[DFT (r2SCAN)] Al8SiO14 (space group Pmc21): 3p orbital population per Al atom (occupied states) = 0.7, occupied Al 3p band centre relative to the VBM = -4.11 eV, 3p orbital population per Si atom (occupied states) = 0.9, occupied Si 3p band centre relative to the VBM = -6.62 eV, 2p orbital population per O atom (occupied states) = 5.2, occupied O 2p band centre relative to the VBM = -3.30 eV
[r²SCAN+rVV10] BaMgSe2 (space group Cmcm): size of the Mg NMR quadrupolar coupling C_Q = 3.61 MHz, highest nuclear quadrupole resonance frequency of magnesium = 1.05 MHz
[DFT (r2SCAN)] LaZn6Ga2 (space group P4/mmm): 400–700 nm absorption cross section per volume of a sphere in water in the small-particle limit = 9.6 μm²/μm³, 700–1350 nm absorption cross section per volume of a sphere in water in the small-particle limit = 3.4 μm²/μm³
[hybrid DFT (HSE06)] Sr5Nb4O15 (space group P-3m1): calculated band gap = 4.06 eV [lab value: Sr5Nb4O15 (P-3c1): band gap 4.04 eV (powder, diffuse reflectance onset)]
[DFT (r2SCAN)] FeNiAs4 (space group P2/m): cell volume per atom = 15.7 Å3/atom
[r²SCAN+rVV10] MoH2Br8 (space group C2/m): calculated band gap = 0.53 eV
[r²SCAN+U] inverse trirutile Cr2WO6 (space group P42/mnm): unsigned on-site spin magnetic moment (Cr, w/ SOC) = 2.40 μ_B
[DFT (r2SCAN)] ZrRh2 (space group P63/mmc): imaginary part of the interband dielectric function at 0.5 eV = 40, imaginary part of the interband dielectric function at 0.75 eV = 28, imaginary part of the interband dielectric function at 1 eV = 22, imaginary part of the interband dielectric function at 1.25 eV = 23, imaginary part of the interband dielectric function at 1.5 eV = 22, imaginary part of the interband dielectric function at 2 eV = 33